Simulation summary

With PET-OMat-S (machine-learned potential), we obtain for orthorhombic PbSi4C (space group #44) (uniaxially strained by -3.6% along [010], zero transverse strain) a strain-induced change in total energy of 11.71 meV per atom and a uniaxial stress (+ tensile, − compressive) of -5.498 GPa. With r2SCAN+D3(BJ)-ATM, we obtain for Zn6SSeTe4 (space group P3m1) a volume per atom of 25.7 Å^3/atom. Calculations on tetragonal ordered Hf0.5Zr0.5O2 (space group #119) (at 5 GPa) with PET-OMat-S (machine-learned potential) yield a volume per atom of 14.0 Å^3/atom. Calculations on tetragonal ordered Mg0.4Zn0.6Te (space group #119) (+1.5% [110] uniaxial strain) with r2SCAN yield a strain averaged over the two transverse directions of -0.548 %. Calculations on In3TiRh4 (space group P4/mmm) with BEEF-vdW yield a DOS within ~0.2 eV of E_F of 0.516 states/eV per atom. With r2SCAN, we obtain for orthorhombic WNbSiN (space group #25) a DOS within ~0.2 eV of E_F of 0.353 states/eV per atom, a mean magnitude of the group velocity on the Fermi surface of 5.066 10⁵ m/s, a directionally averaged bare plasma frequency of 4.619 eV and a ρ × λ (directional average) of 15.08 10⁻¹⁶ Ω m². With r2SCAN, we obtain for Sc3Zn2Cd (space group P4/mmm) a volume per atom of 19.6 Å^3/atom. With LDA, we obtain for rhombohedral ordered In0.25Al0.75P0.25Sb0.75 (space group #160) (remark: doubtful: it includes the strain energy of another functional's geometry) a formation enthalpy of -0.18 eV per atom. Calculations on ZnSiO3 (space group R3c) with MACE-MPA-0+D3(BJ) (machine-learned potential) yield a volume per atom of 8.6 Å^3/atom. In experiments on ZnSiO3 (C2/c), the volume is 11.05 Å³/atom (diffraction). With r2SCAN, we obtain for HfAg5 (space group P4/mmm) a volume per atom of 18.0 Å^3/atom. With r2SCAN, we obtain for CsCd2BO3Cl2 (space group R32) a volume per atom of 27.0 Å^3/atom. With rSCAN, we obtain for powellite (CaMoO4) a calculated smallest direct gap of 3.776 eV. In experiments on it, the band gap is 3.87 eV (powder, optical band gap).